K2MgPu2Se6 [C2/m] was studied in r2SCAN+rVV10, where its volume per atom equals 30 Å^3/atom.

Within r2SCAN, Sc2Pd2Ag [P4/mbm] is found to have a volume per atom of 18 Å^3/atom.

Within r2SCAN+rVV10, C4H4N2NiO10V4 [Cmcm] is found to have a volume per atom of 11 Å^3/atom. Experimentally, C4H4N2NiO10V4 (Cmcm) has a volume of 11.31 Å³/atom (273 K, diffraction).

Within r2SCAN, Mg4Zn [I4/m] is found to have a volume per atom of 21 Å^3/atom.